Computed values

Crystal	Space group	System	Theory	Remark	Theoretical band gap [eV]	experiment
YSH	P-6m2	-0.8% biaxial strain in the (11-20) plane	mBJ	-	2.6	-
chalcopyrite ZnGeP2	I-42d	-	HSE	-	1.9	band gap 2.0 eV (single crystal, absorption edge and electroreflectance)
NiGaO3	P63/mmc, no. 194	(11-20)-plane biaxial strain: +1%, cell clamped out of plane	HSEsol	doubtful	1.5	-
K3LuNb2O8	P-3m1	-	DFT-LDA	-	4.3	-
BaAu5	F-43m, no. 216	-	r²SCAN+rVV10	-	0.0	BaAu5 (P6/mmm): band gap 0 eV (a metal, no gap)
Nb2CrMn	Fm-3m	+2% uniaxial strain along [001], other dimensions held	SCAN+rVV10	-	0.0	-
Zr2TiHfO8	C222, no. 21	-	r²SCAN0	-	5.7	-
Cu2Sc2STe3	C2, no. 5	under biaxial strain of +0.5% in the (100) plane	r²SCANh+SOC	-	0.4	-